Relaxed structures from a DFT study of Re on Al's site in Y3Al5O12 (Ia-3d)

They can include metastable forms and reference structures, such as a clean host or a free molecule. Learned potentials proposed many of the starting structures, and made any amorphous part.

A periodic cell (Al39O96ReY24, charge +1, atomic moments summing to 2.9 μB), relaxed in r2SCAN:
160
Lattice="0 0 -12.0104 0 12.0104 0 12.0104 0 0" pbc="T T T"
Y 3.081 1.527 -11.989
Al 8.949 1.523 -11.999
Y 9.001 4.515 -12.007
O 5.404 1.794 -11.64
O 6.612 4.221 -11.641
O 0.616 7.774 -11.645
O 11.351 10.131 -11.638
O 7.774 0.366 -11.396
O 4.219 5.638 -11.405
O 10.227 6.381 -11.403
O 1.879 11.638 -11.352
O 9.62 2.624 -10.799
O 2.408 3.382 -10.786
O 8.401 8.636 -10.798
O 3.626 9.364 -10.795
Al 6.01 3.013 -10.505
Y 0.021 3.081 -10.483
Al 0.012 8.949 -10.487
Y 6.002 8.991 -10.502
O 0.371 5.404 -10.216
O 6.375 6.61 -10.223
O 5.63 11.402 -10.227
O 11.639 0.659 -10.132
O 3.382 1.224 -9.603
O 8.642 4.788 -9.615
O 2.631 7.224 -9.613
O 9.386 10.798 -9.62
O 7.224 2.397 -9.381
O 4.795 3.614 -9.374
O 10.795 8.385 -9.364
O 1.213 9.619 -9.386
Al 4.511 0.001 -9.006
Al 3.014 3.014 -8.996
Al 9.006 3.004 -9.006
Al 1.506 6.01 -8.998
Y 4.507 6.008 -9
Al 7.506 6.002 -9.008
Y 10.502 6.009 -8.991
Al 3.005 9.006 -9.006
Al 9.006 9.006 -9.006
Y 7.496 12.006 -9.002
Y 1.527 0.021 -8.93
Al 10.487 11.999 -8.95
O 1.225 2.408 -8.629
O 10.799 3.609 -8.637
O 4.79 8.404 -8.635
O 7.222 9.615 -8.642
O 9.364 1.216 -8.386
O 2.637 4.795 -8.397
O 8.635 7.22 -8.404
O 3.374 10.798 -8.402
O 5.638 0.606 -7.792
O 6.376 5.399 -7.793
O 0.37 6.612 -7.79
O 11.645 11.395 -7.774
Al 0.002 3.005 -7.5
Y 6.008 3.011 -7.504
Y 0.004 9.001 -7.495
Al 6.009 9.008 -7.506
O 3.614 2.636 -7.216
O 8.404 3.376 -7.221
O 2.396 8.641 -7.222
O 9.613 9.38 -7.224
O 1.795 0.37 -6.607
O 10.223 5.636 -6.61
O 4.219 6.376 -6.611
O 7.79 11.64 -6.612
O 11.403 1.783 -6.381
O 0.606 4.219 -6.373
O 6.611 7.792 -6.376
O 5.4 10.222 -6.375
Al 0 0 -6.005
Al 6.005 0 -6.005
Al 3.013 1.505 -6.001
Y 8.992 1.509 -6.009
Y 3.011 4.506 -6.003
Al 9.008 4.505 -6.002
Al 0 6.005 -6.005
Al 6.006 6.005 -6.006
Al 3.003 7.505 -6.008
Y 9 7.504 -6.008
Y 3.019 10.501 -6.002
Al 8.998 10.505 -6.01
O 6.611 1.788 -5.636
O 5.4 4.218 -5.635
O 11.405 7.792 -5.638
O 0.608 10.227 -5.63
O 4.221 0.37 -5.399
O 7.792 5.634 -5.4
O 1.788 6.374 -5.401
O 10.216 11.64 -5.404
O 2.398 2.63 -4.786
O 9.615 3.369 -4.789
O 3.607 8.635 -4.79
O 8.396 9.374 -4.795
Al 6.002 3.003 -4.505
Y 12.007 3.009 -4.515
Al -0.001 9.006 -4.51
Y 6.003 9 -4.507
O 0.366 0.615 -4.237
O 11.641 5.399 -4.221
O 5.635 6.611 -4.219
O 6.372 11.405 -4.219
O 8.637 1.212 -3.609
O 3.376 4.79 -3.607
O 9.374 7.215 -3.614
O 2.647 10.795 -3.625
O 4.789 2.396 -3.37
O 7.221 3.606 -3.376
O 1.212 8.401 -3.374
O 10.786 9.602 -3.382
Al 1.524 0.011 -3.061
Y 10.483 11.989 -3.081
Y 4.515 0.004 -3.009
Al 7.5 -0.001 -3.005
Al 3.005 3.004 -3.005
Al 9.006 3.004 -3.005
Y 1.51 6.001 -3.02
Al 4.505 6.008 -3.003
Y 7.504 6.002 -3.011
Al 10.505 6.001 -3.013
Al 3.005 9.006 -3.005
Al 8.996 8.996 -3.014
O 10.798 2.391 -2.625
O 1.216 3.625 -2.646
O 7.216 8.396 -2.637
O 4.786 9.613 -2.63
O 2.625 1.212 -2.39
O 9.38 4.786 -2.398
O 3.369 7.221 -2.396
O 8.629 10.786 -2.408
O 0.372 11.351 -1.879
O 6.38 0.608 -1.784
O 5.636 5.4 -1.789
O 11.64 6.606 -1.795
Y 6.009 3.019 -1.51
Al 11.999 3.061 -1.524
Y 11.99 8.929 -1.527
Al 6.001 8.997 -1.506
O 8.385 2.646 -1.216
O 3.61 3.374 -1.213
O 9.603 8.629 -1.225
O 2.391 9.386 -1.212
O 10.131 0.372 -0.659
O 1.784 5.63 -0.608
O 7.792 6.372 -0.606
O 4.237 11.645 -0.615
O 0.659 1.879 -0.373
O 11.396 4.237 -0.366
O 5.399 7.789 -0.37
O 6.606 10.216 -0.371
Re 0 0 0
Al 6.005 0 0
Al 3.005 4.51 0.001
Al 0 6.005 0
Al 6.005 6.005 0
Y 3.01 7.495 -0.004
Al 9.006 7.5 -0.001
Al 3.061 10.487 -0.012
Y 8.929 10.483 -0.021

A periodic cell (Al39O96ReY24, charge +3, atomic moments summing to 1 μB), relaxed in r2SCAN:
160
Lattice="0 0 -12.0104 0 12.0104 0 12.0104 0 0" pbc="T T T"
Y 3.146 1.551 -11.992
Al 8.932 1.551 -11.965
Al 2.997 4.515 -12.008
Y 8.994 4.525 -12.004
O 0.601 7.787 -11.65
O 5.409 1.793 -11.64
O 6.623 4.221 -11.643
O 11.462 10.213 -11.619
O 1.796 11.618 -11.463
O 7.788 0.36 -11.411
O 4.215 5.634 -11.401
O 10.233 6.374 -11.41
O 9.656 2.62 -10.784
O 2.372 3.362 -10.81
O 8.396 8.634 -10.808
O 3.612 9.376 -10.8
Al 6.016 3.018 -10.505
Y 0.019 3.146 -10.459
Al 0.045 8.932 -10.46
Y 5.998 8.982 -10.495
O 11.619 0.549 -10.214
O 0.37 5.409 -10.217
O 6.373 6.61 -10.224
O 5.637 11.409 -10.233
O 9.39 10.784 -9.656
O 3.362 1.2 -9.639
O 8.644 4.787 -9.617
O 2.621 7.234 -9.616
O 7.234 2.394 -9.39
O 4.782 3.595 -9.385
O 10.799 8.399 -9.376
O 1.227 9.656 -9.391
Al 4.516 0.002 -9.014
Al 3.007 3.007 -9.004
Al 9.007 3.01 -8.999
Al 1.506 6.016 -8.992
Y 4.507 6.006 -8.999
Al 7.503 6 -9.009
Y 10.495 6.013 -8.982
Al 3.011 9.007 -9
Al 9 8.999 -9.007
Y 7.486 12.003 -8.994
Y 1.551 0.019 -8.864
Al 10.46 11.965 -8.933
O 1.201 2.372 -8.649
O 10.808 3.615 -8.634
O 4.788 8.41 -8.636
O 7.224 9.616 -8.644
O 9.376 1.211 -8.399
O 2.626 4.782 -8.415
O 8.636 7.222 -8.41
O 3.376 10.808 -8.396
O 5.634 0.61 -7.796
O 6.373 5.393 -7.794
O 0.367 6.622 -7.79
O 11.65 11.41 -7.787
Al 0.003 2.997 -7.495
Y 6.006 3.011 -7.504
Y 0.007 8.994 -7.486
Al 6.011 9.008 -7.503
O 3.596 2.625 -7.228
O 8.41 3.375 -7.223
O 2.394 8.644 -7.224
O 9.617 9.39 -7.234
O 1.794 0.37 -6.601
O 10.225 5.638 -6.61
O 4.217 6.374 -6.617
O 7.79 11.643 -6.622
O 11.41 1.777 -6.374
O 0.61 4.215 -6.377
O 6.618 7.794 -6.374
O 5.4 10.224 -6.372
Al 0 0 -6.005
Al 6.005 0 -6.005
Al 3.019 1.506 -5.995
Y 8.982 1.516 -6.013
Y 3.011 4.506 -6.005
Al 9.009 4.507 -6
Al 0 6.005 -6.005
Al 6.006 6.005 -6.005
Al 3.002 7.503 -6.011
Y 9 7.504 -6.005
Y 3.029 10.495 -5.997
Al 8.992 10.505 -6.016
O 6.61 1.786 -5.638
O 5.393 4.216 -5.637
O 11.401 7.796 -5.634
O 0.601 10.233 -5.636
O 4.221 0.367 -5.388
O 7.794 5.636 -5.393
O 1.786 6.372 -5.401
O 10.217 11.64 -5.409
O 2.394 2.62 -4.776
O 9.617 3.367 -4.787
O 3.601 8.636 -4.788
O 8.415 9.385 -4.782
Al 6 3.001 -4.508
Y 12.004 3.017 -4.525
Y 6.005 8.999 -4.507
Al 12.008 9.013 -4.516
O 0.361 0.6 -4.223
O 11.644 5.388 -4.221
O 5.637 6.617 -4.216
O 6.377 11.401 -4.215
O 8.635 1.202 -3.615
O 3.375 4.788 -3.601
O 9.385 7.228 -3.596
O 2.635 10.799 -3.612
O 4.786 2.394 -3.367
O 7.223 3.6 -3.375
O 1.202 8.395 -3.377
O 10.81 9.638 -3.362
Al 1.551 0.045 -3.078
Y 10.46 11.992 -3.147
Y 4.525 0.007 -3.017
Al 3.011 3.011 -3.004
Al 8.999 3.003 -3.011
Y 1.516 5.997 -3.029
Al 4.508 6.011 -3.002
Y 7.504 6.004 -3.012
Al 10.505 5.994 -3.018
Al 3.004 9 -3.011
Al 9.004 9.003 -3.007
Al 7.495 12.008 -2.997
O 10.784 2.355 -2.62
O 1.212 3.612 -2.634
O 7.229 8.415 -2.626
O 4.776 9.616 -2.621
O 2.62 1.226 -2.355
O 9.39 4.776 -2.395
O 3.366 7.224 -2.394
O 8.649 10.81 -2.372
O 6.374 0.601 -1.778
O 5.638 5.4 -1.787
O 11.64 6.601 -1.794
O 0.392 11.461 -1.797
Al 11.966 3.078 -1.551
Y 11.992 8.864 -1.552
Y 6.013 3.028 -1.516
Al 5.995 8.992 -1.506
O 8.399 2.634 -1.211
O 3.615 3.376 -1.202
O 9.639 8.648 -1.201
O 2.355 9.39 -1.227
O 1.778 5.636 -0.601
O 7.796 6.377 -0.61
O 4.223 11.65 -0.6
O 10.214 0.392 -0.548
O 0.549 1.797 -0.392
O 11.41 4.223 -0.361
O 5.388 7.789 -0.367
O 6.602 10.217 -0.371
Re 0 0 0
Al 6.005 0 0
Al 0 6.005 0
Al 6.005 6.005 0
Y 3.017 7.485 -0.007
Al 9.014 7.495 -0.003
Al 3.079 10.459 -0.046
Y 8.865 10.459 -0.019

A periodic cell (Al19O48ReY12, charge +4), relaxed in HSE06:
80
Lattice="6.0052 6.0052 -6.0052 6.0052 6.0052 6.0052 6.0052 -6.0052 -6.0052" pbc="T T T"
O 11.633 0.513 -10.268
Al 10.459 -0.048 -8.925
O 13.212 2.375 -8.649
O 9.377 1.213 -8.404
Al 11.997 2.974 -7.499
O 8.36 3.388 -7.232
O 7.782 -0.354 -6.623
O 6.52 -4.261 -6.383
O 11.396 1.775 -6.361
O 12.606 4.2 -6.376
Al 9.094 4.453 -6.056
Al 8.98 -1.492 -6.022
Al 6.006 0 -6.007
Y 8.997 1.497 -6.028
Y 14.836 4.441 -6.03
O 6.596 1.792 -5.66
O 7.751 5.629 -5.492
O 10.207 -0.369 -5.412
O 13.803 6.353 -5.418
O 8.382 -2.641 -4.807
O 14.394 2.619 -4.794
O 9.615 3.371 -4.795
Al 6.056 2.918 -4.455
Y 11.991 2.99 -4.509
Y 6.03 -2.824 -4.442
O 6.376 -0.594 -4.202
O 12.36 0.589 -4.215
O 11.657 5.39 -4.232
O 15.399 4.78 -3.652
O 8.625 1.213 -3.625
O 9.371 7.206 -3.632
O 4.795 2.397 -3.372
O 7.232 3.651 -3.389
O 13.224 8.387 -3.389
Y 10.447 -0.023 -3.182
Al 3.004 -3.002 -3.004
Y 4.51 0.021 -2.992
Al 7.498 0.015 -2.975
Al 3.004 3.003 -3.004
Al 9.009 3.003 -3.004
Al 10.52 5.99 -3.033
Y 13.508 5.985 -3.017
Y 7.572 6.029 -2.826
O 4.794 -2.382 -2.62
O 10.787 2.354 -2.619
O 13.224 3.609 -2.636
O 8.648 -1.2 -2.377
O 2.619 1.225 -2.356
O 9.393 4.793 -2.384
O 6.361 0.616 -1.777
O 5.658 5.417 -1.793
O 11.642 6.599 -1.806
Al 11.963 3.088 -1.554
Y 11.989 8.83 -1.567
Y 6.027 3.015 -1.499
O 8.403 2.635 -1.213
O 3.624 3.387 -1.214
O 9.636 8.647 -1.202
O 4.215 -0.347 -0.591
O 7.811 6.375 -0.596
O 10.268 0.377 -0.517
O 11.423 4.214 -0.349
Re 0.002 0 -0.002
Al 6.006 0 -0.002
Y 3.182 1.565 0.021
Al 8.924 1.552 0.047
Y 9.022 4.509 0.019
Al 6.007 6.006 -0.002
Al 9.038 7.497 0.013
O 5.412 1.805 0.368
O 6.622 4.23 0.353
O 11.498 10.267 0.374
O 10.236 6.36 0.614
O 9.658 2.617 1.224
Al 6.022 3.032 1.49
O 8.641 4.792 2.395
O 4.807 3.631 2.64
Al 7.559 6.054 2.916
Al 3.004 3.003 3.001
O 6.385 5.493 4.259

A periodic cell (Al19O48ReY12, charge +3, net moment 1 μB), relaxed in HSE06:
80
Lattice="6.0052 6.0052 -6.0052 6.0052 6.0052 6.0052 6.0052 -6.0052 -6.0052" pbc="T T T"
O 11.632 0.535 -10.232
Al 10.468 -0.042 -8.942
O 13.217 2.383 -8.647
O 9.373 1.209 -8.404
Al 12.002 2.982 -7.501
O 8.373 3.378 -7.233
O 7.786 -0.36 -6.62
O 6.543 -4.222 -6.384
O 11.4 1.779 -6.366
O 12.612 4.204 -6.375
Al 8.988 -1.494 -6.017
Al 6.006 0 -6.007
Y 8.999 1.496 -6.025
Al 9.078 4.461 -6.05
Y 14.87 4.454 -6.028
O 6.602 1.787 -5.653
O 7.785 5.625 -5.475
O 10.211 -0.368 -5.406
O 13.799 6.359 -5.411
O 8.39 -2.638 -4.801
O 14.399 2.624 -4.797
O 9.615 3.367 -4.799
Y 6.029 -2.857 -4.458
Al 6.048 2.936 -4.464
Y 11.995 2.994 -4.508
O 6.375 -0.599 -4.205
O 12.367 0.595 -4.22
O 11.651 5.393 -4.228
O 8.631 1.21 -3.62
O 15.39 4.78 -3.64
O 9.372 7.21 -3.626
O 4.799 2.397 -3.368
O 7.232 3.64 -3.38
O 13.222 8.392 -3.383
Y 10.462 -0.021 -3.15
Al 3.004 -3.002 -3.004
Y 4.509 0.018 -2.995
Al 7.501 0.01 -2.983
Al 3.004 3.003 -3.004
Al 9.009 3.003 -3.004
Al 10.517 5.995 -3.026
Y 13.507 5.987 -3.014
Y 7.558 6.027 -2.858
O 4.797 -2.387 -2.626
O 10.786 2.366 -2.628
O 13.22 3.609 -2.64
O 8.647 -1.204 -2.383
O 2.629 1.226 -2.368
O 9.388 4.795 -2.388
O 6.366 0.612 -1.781
O 5.652 5.41 -1.788
O 11.643 6.605 -1.803
Y 11.99 8.863 -1.552
Y 6.024 3.012 -1.499
Al 11.97 3.07 -1.545
O 8.403 2.639 -1.21
O 3.62 3.382 -1.212
O 9.628 8.644 -1.207
O 4.22 -0.354 -0.597
O 7.808 6.374 -0.602
O 10.233 0.38 -0.533
O 11.416 4.219 -0.356
Re 0.002 0.001 -0.003
Al 6.006 0 -0.002
Al 8.94 1.544 0.041
Y 3.148 1.551 0.019
Y 9.02 4.51 0.016
Al 6.007 6.005 -0.002
Al 9.03 7.5 0.008
O 5.406 1.802 0.366
O 6.619 4.226 0.358
O 11.476 10.228 0.375
O 10.232 6.366 0.611
O 9.646 2.627 1.224
Al 6.017 3.024 1.492
O 8.645 4.796 2.395
O 4.802 3.623 2.637
Al 7.551 6.048 2.933
Al 3.004 3.003 3.001
O 6.387 5.47 4.223

A periodic cell (Al19O48ReY12, charge +2, net moment 2 μB), relaxed in HSE06 with forces of up to 0.29 eV/Å left:
80
Lattice="6.0052 6.0052 -6.0052 6.0052 6.0052 6.0052 6.0052 -6.0052 -6.0052" pbc="T T T"
O 11.633 0.576 -10.209
Al 10.477 -0.033 -8.953
O 13.22 2.387 -8.647
O 9.372 1.21 -8.401
Al 12.005 2.989 -7.507
O 8.383 3.379 -7.224
O 7.792 -0.366 -6.621
O 6.619 -4.145 -6.368
O 11.405 1.782 -6.372
O 12.615 4.205 -6.374
Al 8.998 -1.495 -6.014
Al 6.008 0 -6.006
Y 9.002 1.498 -6.02
Al 9.065 4.472 -6.03
Y 14.92 4.467 -6.023
Re 6.005 6.003 -6.003
O 6.617 1.769 -5.644
O 10.214 -0.364 -5.405
O 7.82 5.629 -5.419
O 13.798 6.363 -5.408
O 8.409 -2.628 -4.792
O 14.402 2.626 -4.797
O 9.621 3.361 -4.795
Y 6.036 -2.888 -4.471
Al 6.029 2.943 -4.481
Y 11.997 2.996 -4.512
O 6.376 -0.604 -4.207
O 12.367 0.599 -4.222
O 11.649 5.396 -4.226
O 8.638 1.209 -3.612
O 15.385 4.785 -3.627
O 9.373 7.213 -3.617
O 4.798 2.388 -3.36
O 7.223 3.624 -3.381
O 13.222 8.397 -3.375
Y 10.469 -0.017 -3.117
Al 3.004 -3.003 -3.004
Y 4.513 0.013 -2.993
Al 7.504 0.004 -2.988
Al 3.005 3.003 -3.006
Al 9.009 3.003 -3.005
Al 10.517 6 -3.021
Y 13.512 5.992 -3.017
Y 7.539 6.024 -2.894
O 13.221 3.616 -2.651
O 4.794 -2.389 -2.632
O 10.795 2.383 -2.628
O 8.646 -1.209 -2.389
O 2.634 1.22 -2.383
O 9.379 4.799 -2.398
O 6.372 0.61 -1.783
O 5.648 5.404 -1.787
O 11.646 6.608 -1.801
Y 6.02 3.009 -1.501
Al 11.99 3.063 -1.529
Y 11.984 8.892 -1.526
O 8.399 2.648 -1.212
O 3.616 3.378 -1.214
O 9.609 8.631 -1.216
O 4.22 -0.356 -0.601
O 10.2 0.38 -0.591
O 7.803 6.368 -0.605
O 11.403 4.234 -0.363
Al 6.007 0 -0.003
Y 3.099 1.542 0.015
Al 8.953 1.535 0.021
Y 9.017 4.512 0.012
Al 6.006 6.006 -0.003
Al 9.021 7.497 0.006
O 5.404 1.799 0.365
O 6.613 4.224 0.363
O 11.398 10.15 0.359
O 10.229 6.369 0.613
O 9.634 2.63 1.214
Al 6.012 3.017 1.497
O 8.646 4.796 2.394
O 4.802 3.617 2.642
Al 7.54 6.04 2.943
Al 3.004 3.003 3.001
O 6.383 5.433 4.199

A periodic cell (Al19O48ReY12, charge +1, net moment 3 μB), relaxed in HSE06 with forces of up to 0.17 eV/Å left:
80
Lattice="6.0052 6.0052 -6.0052 6.0052 6.0052 6.0052 6.0052 -6.0052 -6.0052" pbc="T T T"
O 11.646 0.646 -10.143
Al 10.489 -0.008 -8.956
O 13.227 2.403 -8.64
O 9.361 1.214 -8.388
Al 12.009 2.996 -7.506
O 8.4 3.378 -7.217
O 7.79 -0.372 -6.614
O 6.653 -4.137 -6.375
O 11.406 1.784 -6.379
O 12.615 4.208 -6.371
Al 9.002 -1.498 -6.01
Al 6.006 0 -6.007
Y 8.998 1.497 -6.015
Al 9.062 4.482 -6.015
Y 14.941 4.48 -6.023
O 6.617 1.776 -5.645
O 10.215 -0.364 -5.404
O 7.874 5.638 -5.36
O 13.787 6.368 -5.396
O 8.409 -2.631 -4.791
O 14.409 2.634 -4.795
O 9.631 3.352 -4.795
Y 6.023 -2.928 -4.483
Al 6.015 2.949 -4.484
Y 12.005 2.994 -4.505
O 6.371 -0.602 -4.21
O 12.374 0.612 -4.231
O 11.639 5.399 -4.223
O 8.639 1.212 -3.61
O 15.391 4.796 -3.614
O 9.38 7.222 -3.606
O 4.794 2.381 -3.354
O 7.217 3.612 -3.38
O 13.224 8.402 -3.375
Y 10.485 -0.016 -3.078
Al 3.004 -3.002 -3.005
Y 4.505 0.008 -2.995
Al 7.506 0.004 -2.997
Al 3.004 3.003 -3.004
Al 9.01 3.003 -3.004
Al 10.512 6.002 -3.011
Y 13.509 5.998 -3.013
Y 7.536 6.021 -2.929
O 13.225 3.626 -2.653
O 4.795 -2.397 -2.635
O 10.802 2.392 -2.627
O 8.638 -1.216 -2.403
O 2.627 1.211 -2.394
O 9.38 4.793 -2.398
O 6.378 0.606 -1.786
O 5.646 5.395 -1.777
O 11.646 6.608 -1.798
Y 6.014 3.012 -1.5
Al 12.003 3.057 -1.524
Y 11.996 8.933 -1.53
O 8.387 2.652 -1.214
O 3.609 3.373 -1.213
O 9.61 8.638 -1.217
O 4.232 -0.363 -0.613
O 10.145 0.367 -0.648
O 7.803 6.372 -0.605
O 11.4 4.23 -0.364
Re 0.002 0.001 -0.003
Al 6.006 0 -0.001
Y 3.078 1.526 0.015
Al 8.956 1.522 0.006
Y 9.018 4.509 0.005
Al 6.007 6.006 -0.001
Al 9.017 7.505 0.002
O 5.403 1.797 0.362
O 6.613 4.222 0.371
O 11.367 10.142 0.365
O 10.228 6.378 0.606
O 9.619 2.627 1.207
Al 6.01 3.01 1.498
O 8.658 4.792 2.378
O 4.791 3.604 2.63
Al 7.53 6.014 2.947
Al 3.004 3.003 3.001
O 6.374 5.359 4.134

A periodic cell (Al19O48ReY12, net moment 2 μB), relaxed in HSE06:
80
Lattice="6.0052 6.0052 -6.0052 6.0052 6.0052 6.0052 6.0052 -6.0052 -6.0052" pbc="T T T"
O 11.638 0.718 -10.076
Al 10.494 0.002 -8.95
O 13.236 2.417 -8.634
O 9.349 1.212 -8.373
Al 12.01 3.002 -7.514
O 8.413 3.381 -7.213
O 7.791 -0.381 -6.612
O 6.728 -4.068 -6.384
O 11.407 1.784 -6.391
O 12.612 4.21 -6.37
Al 9.006 -1.503 -6.004
Al 6.007 0.001 -6.007
Y 8.995 1.501 -6.01
Al 9.062 4.488 -6.008
Y 14.985 4.488 -6.016
O 6.637 1.771 -5.64
O 10.215 -0.361 -5.402
O 13.787 6.367 -5.39
O 7.889 5.63 -5.335
O 8.425 -2.627 -4.781
O 14.414 2.635 -4.796
O 9.636 3.351 -4.794
Y 6.02 -2.996 -4.502
Al 5.997 2.942 -4.486
Y 12.006 2.993 -4.517
O 6.374 -0.602 -4.213
O 12.378 0.629 -4.243
O 11.633 5.406 -4.223
O 8.646 1.213 -3.605
O 15.392 4.8 -3.597
O 9.373 7.219 -3.603
O 7.208 3.6 -3.381
O 13.227 8.404 -3.37
O 4.794 2.365 -3.337
Al 3.004 -3.002 -3.004
Y 4.513 -0.002 -2.996
Al 7.512 -0.001 -3.001
Y 10.507 -0.018 -3.045
Al 3.004 3.002 -3.005
Al 9.009 3.003 -3.004
Y 7.508 6.024 -2.964
Al 10.507 6.007 -3.007
Y 13.51 6.007 -3.014
O 13.224 3.64 -2.674
O 4.791 -2.397 -2.637
O 10.81 2.407 -2.629
O 8.646 -1.213 -2.405
O 2.627 1.205 -2.412
O 9.372 4.793 -2.404
O 6.387 0.601 -1.785
O 5.639 5.376 -1.765
O 11.647 6.607 -1.797
Y 6.012 3.011 -1.496
Al 12.022 3.063 -1.523
Y 11.998 9.003 -1.503
O 8.383 2.656 -1.215
O 3.604 3.37 -1.213
O 9.594 8.631 -1.228
O 10.13 0.377 -0.674
O 4.231 -0.36 -0.618
O 7.803 6.365 -0.607
O 11.382 4.235 -0.369
Re 0.001 0 -0.001
Al 6.007 0 -0.002
Y 3.033 1.518 0.007
Al 8.957 1.519 0
Y 9.024 4.505 0.003
Al 6.006 6.006 -0.002
Al 9.012 7.507 -0.005
O 5.407 1.796 0.361
O 6.611 4.221 0.382
O 11.29 10.074 0.376
O 10.228 6.386 0.603
O 9.605 2.625 1.205
Al 6.009 3.004 1.505
O 8.669 4.794 2.366
O 4.783 3.588 2.626
Al 7.523 6.003 2.942
Al 3.004 3.003 3.001
O 6.379 5.288 4.068

A periodic cell (Al19O48ReY12, charge -1, net moment 1 μB), relaxed in HSE06 with forces of up to 0.17 eV/Å left:
80
Lattice="6.0052 6.0052 -6.0052 6.0052 6.0052 6.0052 6.0052 -6.0052 -6.0052" pbc="T T T"
O 11.601 0.659 -10.186
Al 10.495 -0.002 -8.988
O 13.215 2.387 -8.661
O 9.361 1.206 -8.398
Al 12.023 3.001 -7.515
O 8.467 3.342 -7.216
O 7.795 -0.387 -6.61
O 6.667 -4.141 -6.408
O 11.408 1.796 -6.388
O 12.613 4.211 -6.37
Al 9.014 -1.507 -5.998
Al 6.023 0.008 -6.005
Al 12.001 0.013 -5.995
Y 9.021 1.478 -5.981
Al 9.058 4.482 -6.025
Y 15.039 4.524 -6.037
Al 12.006 6.005 -5.991
O 6.668 1.763 -5.633
O 10.23 -0.373 -5.433
O 7.861 5.607 -5.401
O 13.735 6.376 -5.327
O 8.397 -2.648 -4.802
O 14.425 2.647 -4.793
O 9.633 3.359 -4.792
Y 5.99 -3.022 -4.512
Al 6.032 2.896 -4.453
Y 12.009 3 -4.506
O 6.391 -0.591 -4.203
O 12.381 0.678 -4.233
O 11.614 5.398 -4.212
O 8.671 1.22 -3.585
O 15.376 4.794 -3.586
O 9.352 7.204 -3.625
O 7.225 3.589 -3.365
O 13.227 8.417 -3.365
O 4.815 2.347 -3.31
Al 3.005 -2.997 -2.996
Al 9.003 -3.005 -3.014
Y 4.547 0.003 -2.99
Al 7.55 0.001 -2.994
Al 3.01 3.008 -3.011
Al 9.011 2.998 -2.993
Y 7.489 5.985 -3.047
Al 10.495 6.013 -3
Y 13.501 6.015 -2.995
Y 10.595 -0.002 -2.797
O 13.223 3.628 -2.658
O 4.809 -2.398 -2.642
O 10.793 2.448 -2.616
O 8.645 -1.235 -2.401
O 2.653 1.216 -2.427
O 9.361 4.803 -2.399
O 6.417 0.6 -1.77
O 5.653 5.395 -1.795
O 11.639 6.604 -1.792
Y 5.999 3.035 -1.477
Al 12.014 3.055 -1.516
Y 11.982 9.057 -1.479
O 8.329 2.708 -1.184
O 3.6 3.365 -1.213
O 9.581 8.635 -1.235
O 9.961 0.497 -0.662
O 4.238 -0.359 -0.623
O 7.8 6.379 -0.593
O 11.399 4.232 -0.352
Re 11.898 -0.1 -0.18
Y 2.997 1.498 -0.018
Y 9.031 4.543 -0.011
Al 9.014 7.524 -0.004
Al 8.845 1.575 0.059
O 5.401 1.809 0.368
O 6.604 4.24 0.404
O 11.288 10.035 0.484
O 10.248 6.414 0.595
O 9.584 2.658 1.222
Al 5.995 3.019 1.526
O 8.741 4.816 2.315
O 4.764 3.571 2.642
Al 7.588 6.023 2.859
O 6.595 5.165 3.966

A periodic cell (Al19O48ReY12, charge -2), relaxed in HSE06 with forces of up to 0.16 eV/Å left:
80
Lattice="6.0052 6.0052 -6.0052 6.0052 6.0052 6.0052 6.0052 -6.0052 -6.0052" pbc="T T T"
O 11.591 0.634 -10.194
Al 10.5 -0.005 -8.981
O 13.208 2.374 -8.68
O 9.366 1.209 -8.396
Al 12.026 3.005 -7.533
O 8.476 3.362 -7.228
O 7.803 -0.403 -6.62
O 6.645 -4.181 -6.436
O 11.409 1.792 -6.415
O 12.579 4.218 -6.389
Al 9.016 -1.521 -6.003
Al 6.029 0.004 -6.018
Al 12.011 0.019 -6.008
Y 9.023 1.48 -5.995
Al 9.047 4.489 -6.018
Y 15.2 4.577 -6.036
Al 12.021 5.999 -5.994
O 6.71 1.739 -5.638
O 10.229 -0.376 -5.448
O 7.835 5.581 -5.379
O 13.756 6.38 -5.314
O 8.385 -2.666 -4.82
O 14.433 2.651 -4.791
O 9.632 3.355 -4.805
Y 5.977 -3.07 -4.533
Y 12.033 3.013 -4.532
Al 6.054 2.828 -4.431
O 12.39 0.699 -4.272
O 6.391 -0.59 -4.21
O 11.613 5.399 -4.221
O 8.662 1.222 -3.596
O 9.348 7.197 -3.639
O 15.379 4.789 -3.546
O 7.231 3.57 -3.36
O 13.238 8.422 -3.362
O 4.832 2.305 -3.279
Y 7.489 5.97 -3.079
Y 4.556 -0.009 -2.984
Al 7.554 -0.008 -2.998
Al 9.018 2.993 -3.003
Al 10.495 6.015 -3.007
Y 13.498 6.022 -3.001
Y 10.587 -0.024 -2.83
O 4.805 -2.405 -2.661
O 10.801 2.467 -2.65
O 13.224 3.622 -2.658
O 8.642 -1.25 -2.44
O 2.658 1.22 -2.442
O 9.362 4.8 -2.412
O 6.433 0.593 -1.766
O 5.663 5.386 -1.794
O 11.64 6.569 -1.794
Y 6.001 3.028 -1.461
Al 12.011 3.036 -1.523
Y 11.992 9.186 -1.437
O 9.583 8.636 -1.257
O 8.316 2.733 -1.186
O 3.606 3.351 -1.213
O 9.944 0.581 -0.785
O 4.224 -0.348 -0.627
O 7.814 6.384 -0.597
O 11.396 4.218 -0.355
Y 2.941 1.479 -0.041
Al 8.839 1.582 0.036
Y 9.039 4.551 -0.017
Al 9.024 7.549 -0.015
O 5.421 1.803 0.372
O 6.603 4.247 0.415
O 10.258 6.427 0.586
O 11.241 9.938 0.572
O 9.581 2.653 1.213
Al 6.003 3.014 1.536
O 8.744 4.827 2.298
O 4.76 3.571 2.624
Al 7.592 6.048 2.822
Al 3 2.995 2.988
Al 9.004 3.01 3
Al 9.02 9.012 2.986
O 6.59 5.227 3.925
Re 5.812 5.806 5.798
